At the DFT (r2SCAN) level, LuHfSbO6 (space group P312, no. 149) (remark: without LO-TO splitting) shows a highest zone-center phonon frequency of 677 cm⁻¹.
When ZnSe (zinc blende, F-43m) is measured, the highest zone-centre phonon is 205 cm⁻¹ (powder, 300 K, Raman scattering). At the PET-OMat-S (machine-learned potential) level, zinc(II) selenide (space group R3m, no. 160) (remark: without LO-TO splitting) shows a highest zone-center phonon frequency of 225 cm⁻¹.
At the DFT (PBEsol) level, Cd2Zn3S4Se (space group I-4m2, no. 119) (at the lattice parameters of Mg2Zn3S4Se) (remark: without LO-TO splitting) shows a highest zone-center phonon frequency of 325 cm⁻¹.
According to DFT (r2SCAN), Fe3Al (space group Fm-3m) (+2% biaxial strain in the (001) plane, other dimensions held) (remark: without LO-TO splitting) has a highest zone-center phonon frequency of 342 cm⁻¹.
At the DFT (PBEsol) level, Sc2BN3 (space group C2/m) (remark: without LO-TO splitting) shows a highest zone-center phonon frequency of 1018 cm⁻¹.
At the vdW-DF3-opt2 level, In2ZrF6 (space group P-3m1) (remark: without LO-TO splitting) shows a highest zone-center phonon frequency of 552 cm⁻¹.
According to DFT (r2SCAN), Nb4CuAl (space group I422, no. 97) (remark: without LO-TO splitting) has a highest zone-center phonon frequency of 404 cm⁻¹.
Experimentally, Te (P3121) has a highest zone-centre phonon of 142 cm⁻¹ (Raman). At the PBEsol+D3 level, Te (space group P3121) (remark: doubtful: it relaxed to a cell whose proportions differ from the given one's by over 8%; without LO-TO splitting) shows a highest zone-center phonon frequency of 128 cm⁻¹.
According to PET-OMat-S (machine-learned potential), In3GaSeS3 (space group Pm, no. 6) ((001) plane strained biaxially by -3%, remaining dimensions unchanged) (remark: without LO-TO splitting) has a highest zone-center phonon frequency of 333 cm⁻¹.
According to DFT (r2SCAN), CuYGeS4 (space group I-4) (remark: doubtful: it relaxed to a cell whose proportions differ from the given one's by over 8%; without LO-TO splitting) has a highest zone-center phonon frequency of 401 cm⁻¹.
According to DFT (PBEsol), HfTiCoNi (space group Amm2, no. 38) (remark: without LO-TO splitting) has a highest zone-center phonon frequency of 250 cm⁻¹.
According to DFT (PBEsol), LuGeBi (space group Cmcm, no. 63) (remark: without LO-TO splitting) has a highest zone-center phonon frequency of 173 cm⁻¹.
At the rVV10 level, ZrSe5 (space group Cmcm, no. 63) (ε_[001] = -1.6%, uniaxial) (remark: without LO-TO splitting) shows a highest zone-center phonon frequency of 282 cm⁻¹.
At the HISS level, RhSn2 (space group Fm-3m, no. 225) (+1% (001) biaxial strain) (remark: without LO-TO splitting) shows a highest zone-center phonon frequency of 168 cm⁻¹.
At the DFT (r2SCAN) level, Mn3Ga2Al (space group Cmmm, no. 65) (+1.5% shear deformation between [010] and [001]) (remark: without LO-TO splitting) shows a highest zone-center phonon frequency of 329 cm⁻¹.
At the hybrid DFT (HSE06) level, TaPt (space group P4/nmm, no. 129) (-1.5% (100) biaxial strain) (remark: without LO-TO splitting) shows a highest zone-center phonon frequency of 192 cm⁻¹.
According to DFT (PBEsol), AgCuCdSiSe4 (space group I-4) (+2.4% uniaxial strain along [110]) (remark: without LO-TO splitting) has a highest zone-center phonon frequency of 387 cm⁻¹.
According to hybrid DFT (HSE06), Si5C (space group P3m1, no. 156) (at 6 GPa) (remark: without LO-TO splitting) has a highest zone-center phonon frequency of 783 cm⁻¹.
According to hybrid DFT (HSE06), Zr5Co (space group P4/mmm, no. 123) (+1.5% shear deformation between [100] and [001]) (remark: without LO-TO splitting) has a highest zone-center phonon frequency of 213 cm⁻¹.
According to PET-MAD-S 1.6 (machine-learned potential), AuInSn (space group P4_2/mmc, no. 131) (remark: without LO-TO splitting) has a highest zone-center phonon frequency of 140 cm⁻¹.
According to HISS, Lu2Ge2O7 (space group C2/m) (remark: without LO-TO splitting) has a highest zone-center phonon frequency of 1030 cm⁻¹.
According to PET-OMAD-S (machine-learned potential), Ga2Se2Te (space group Immm, no. 71) (remark: without LO-TO splitting) has a highest zone-center phonon frequency of 223 cm⁻¹.
At the DFT (PBEsol) level, Hg3CdSe2Te2 (space group R3m, no. 160) (remark: without LO-TO splitting) shows a highest zone-center phonon frequency of 166 cm⁻¹.
According to DFT (PBEsol), Mo2RuIr5Al4 (space group I4/mmm, no. 139) (ε_[100] = -0.8%, uniaxial) (remark: without LO-TO splitting) has a highest zone-center phonon frequency of 389 cm⁻¹.